Calculated properties

MgGeO3 (space group Pbca), -0.75% biaxial strain in the (001) plane
functional: r²SCAN
lowest optical-branch frequency at the BZ center (negative for an imaginary mode): 59.19 cm-1

FeCo2Sn (space group P4/mmm), ε_biax = +1.6% in the (001) plane
functional: optPBE-vdW
net magnetization: 1.4 Bohr magnetons per atom
lab value: FeCo2Sn (Fm-3m): saturation moment per atom = 1.295 μB (film, 5 K, magnetometry)

W3GaC2 (space group P6_3/mmc), ε_biax = -0.8% in the (0001) plane
functional: PET-MAD-S 1.6 (machine-learned potential)
mean atomic volume: 12 Å³ per atom

Zr3O (space group P6_322)
functional: r²SCAN
mean atomic volume: 18 Å³ per atom
lab value: Zr3O (R-3c): volume = 17.83 Å³/atom (diffraction)